formula; symmetry; case; measured; theory; remark; result
MnPd₂As; Fm3̄m, cubic; -; -; DFT (PBEsol); -; volume 14.8 Å³/atom
rutile (titanium dioxide); -; -; static permittivity = 173 (rutile, single crystal, along the principal crystal axis); DFT (PBEsol); doubtful; static dielectric constant 440.1
YTaO4; P-4m2; -; YTaO4 (P2/c): volume = 12.21 Å³/atom (diffraction); rev-vdW-DF2; -; volume 11.5 Å³/atom
Ru3MnO8; C2/m; -1.5% biaxial strain in the (001) plane; -; DFT (PBE); -; "longest distance from O to its first shell of neighbours 1.994 Å; strain normal to the (001) plane 2.123 %"
Pb4SSe3; Pmm2; -; -; HSE06@PBE; -; calculated smallest direct gap 0.622 eV
Co₃NiSi₈; R3̄m, rhombohedral; -3% biaxial strain in the (0001) plane; -; r2SCAN meta-GGA; -; density of states within about 0.4 eV of the Fermi level 0.241 states/eV per atom
MnFeNi₂; Pmmm, orthorhombic; -; -; rSCAN; -; magnetic moment 2.06 μB/atom
tetradymite-type Sb2SeTe2; R-3m; +1.5% uniaxial strain along [11-20]; unstrained Sb2SeTe2 (rhombohedral tetradymite-type, R-3m): highest zone-centre phonon = 168 cm⁻¹ (300 K, polarised micro-Raman); PBE+D3(BJ); without LO-TO splitting; highest zone-center phonon 178 cm-1
ReMoO₆; P4/mmm, tetragonal; +2% biaxial strain in the (001) plane, other dimensions held; -; DFT (PBE); -; "density of states within about 0.2 eV of the Fermi level 0.167 states/eV per atom; energy relative to the unstrained cell 20.27 meV/atom; mean in-plane stress, positive in tension 11.12 GPa"
Ba₂LiScO₄; P4/mmm, tetragonal; -0.5% biaxial strain in the (001) plane; -; DFT (PBEsol); -; "hole mass (harmonic mean over directions) 0.911 m_e; energy relative to the unstrained cell 0.662 meV/atom; mean in-plane stress, positive in tension -1.080 GPa"
black arsenic; -; at 2 GPa; "As (Cmce): a = 3.65, b = 11, c = 4.47 Å (diffraction, on the paper's own axes); As (arsenolamprite (orthorhombic, black phosphorus type), Cmce) at ambient pressure: density = 5.577 g/cm³ (calculated from X-ray cell, natural mineral)"; PBE+D3(BJ); -; "lattice constant a 3.746 Å; lattice constant b 10.64 Å; lattice constant c 4.141 Å; density 6.033 g/cm³; mean distance to the nearest neighbour 2.482 Å; mean distance from the As site to its 5 nearest neighbours 2.741 Å"
Mn3Co3Sn2; Amm2; -1% biaxial strain in the (001) plane; -; r2SCAN meta-GGA; -; magnetic moment 2.03 μB/atom
MnFe2Pt3; P4/mmm; -; -; PET-OMat-S (machine-learned potential); -; lowest optical phonon at the zone centre (negative if imaginary) 61.24 cm⁻¹
GaSb (gallium antimonide); -; -; shear modulus = 34 GPa (polycrystal, 298 K), Young's modulus = 76 GPa (sphalerite), C11 = 88.3 GPa (300 K), C12 = 40.3 GPa (at 298 K, from ultrasonic wave velocities), C44 = 43.4 GPa, Poisson's ratio = 0.3 (sphalerite); PET-OMat-S+D3(BJ) (machine-learned potential); -; "shear modulus (Hill average) 30.75 GPa; Young's modulus (Hill average) 76.18 GPa; elastic constant C11 76.79 GPa; elastic constant C12 34.56 GPa; elastic constant C44 39.55 GPa; Poisson's ratio (Hill average) 0.239"
beta-silicon nitride; -; +3.6% uniaxial strain along [1-100], other dimensions held; -; GFN1-xTB (tight binding); -; "hole mass (harmonic mean over directions) 1.793 m_e; energy relative to the unstrained cell 14.30 meV/atom; uniaxial stress, positive in tension 11.07 GPa"
AlGa₃P₄; P4̄3m, cubic; -3% biaxial strain in the (001) plane; -; GFN1-xTB (tight binding); -; lowest optical phonon at the zone centre (negative if imaginary) 87.36 cm⁻¹
KTiO3; P4mm; -; -; DFT (PBEsol); -; formation energy -2.30 eV/atom
GdNi9Si4; I4/mcm; -; -; PBE+U; -; largest spin moment on one atom 6.900 μB
LiSbSe₂; Cm, monoclinic; -; -; DFT (PBEsol); -; formation energy -0.63 eV/atom
BaSrHf₂O₆; P4/mmm, tetragonal; +3% shear strain between [110] and [001]; -; DFT (PBE); doubtful: the result may have an error that comes from the set-up or the analysis; electron effective mass 0.49 m_e
Ge₃Si₃N₈; P6̄, hexagonal; -3% biaxial strain in the (0001) plane, other dimensions held; -; LAK; -; calculated smallest direct gap 4.667 eV
RhCuAl₂; P4/mmm, tetragonal; +1% biaxial strain in the (001) plane; -; DFT (PBEsol); -; "density of states within about 0.2 eV of the Fermi level 0.320 states/eV per atom; mean Fermi velocity 6.687 10⁵ m/s; energy relative to the unstrained cell 1.382 meV/atom; mean in-plane stress, positive in tension 1.733 GPa"
B4N3As; Pmm2; +1% biaxial strain in the (100) plane; -; GFN1-xTB (tight binding); -; calculated band gap 2.02 eV
rock-salt CaS; Fm-3m; +2.4% biaxial strain in the (111) plane; unstrained CaS (NaCl structure, Fm-3m): smallest direct gap = 5.34 eV (2 K, at X); HSE06 hybrid DFT; -; calculated smallest direct gap 4.284 eV